{"formula": "27R-SiC", "sg": "R3m", "case": "-1% uniaxial strain along [0001]", "lab value": "unstrained SiC (3-layer polytype, F-43m): highest zone-centre phonon 795 cm⁻¹ (Raman)", "xc": "PBEsol", "remark": "without LO-TO splitting", "ω_max(Γ) [cm^-1]": 955}
{"formula": "CuSn2", "sg": "Pnnm", "xc": "PBEsol", "formation enthalpy [eV/atom]": 0.03}
{"formula": "Fe5Ir", "sg": "C2/m, monoclinic", "xc": "LDA (VWN)", "mean density of states in a window of roughly ±0.2 eV centred on EF [states/eV per atom]": 0.983, "spin polarisation of the electronic states near the Fermi level [%]": 8.28, "maximum atom-resolved spin moment [μ_B]": 2.439}
{"formula": "PH2F3", "sg": "Cmcm", "case": "at 0.5 GPa", "xc": "r2SCAN+D3(BJ)", "remark": "doubtful: it relaxed to a cell whose proportions differ from the given one's by over 8%; without LO-TO splitting", "ω_max(Γ) [cm^-1]": 2657}
{"formula": "SrAlSn", "sg": "P-6m2, hexagonal", "xc": "HSE06", "elastic tensor component C13 [GPa]": 15.03, "elastic tensor component C33 [GPa]": 55.60, "elastic tensor component C44 [GPa]": 28.41, "VRH Poisson's ratio": 0.217, "longitudinal sound velocity vl (polycrystalline) [km/s]": 4.307, "polycrystalline transverse sound velocity [km/s]": 2.589}
{"formula": "Mg2Ta2O7", "sg": "Fd-3m", "xc": "LDA", "average high-frequency dielectric constant": 5.105, "n_avg (long-wavelength limit, mean over directions)": 2.259, "birefringence Δn (ne − no)": 0.000}
{"formula": "ordered WSe1.5Te0.5", "sg": "P3m1, trigonal", "case": "biaxially strained by +1.5% in the (0001) plane", "xc": "rVV10", "calculated minimum vertical band gap [eV]": 0.852}
{"formula": "Ti4CN3", "sg": "Cmmm, orthorhombic", "xc": "SevenNet-l3i5 (machine-learned potential)", "cell volume per atom [A^3/atom]": 9.8}
{"formula": "CsBaSbBr6", "sg": "P312, trigonal", "xc": "LDA", "remark": "doubtful: it relaxed to a cell whose proportions differ from the given one's by over 8%", "θD from elastic constants [K]": 88.08}
{"formula": "In6AsSb5", "sg": "P3m1, trigonal", "xc": "PBEsol", "remark": "without LO-TO splitting", "ω_max(Γ) [cm^-1]": 203}
{"formula": "TiSeHI", "sg": "R3m", "xc": "r2SCAN+D3(BJ)", "frequency of the lowest Γ-point optical mode (negative values denote imaginary frequencies) [cm^-1]": 107.1}
{"formula": "SnHg3Se2Te2", "sg": "Fmm2, orthorhombic", "xc": "LDA", "frequency of the lowest Γ-point optical mode (negative values denote imaginary frequencies) [cm^-1]": 29.73}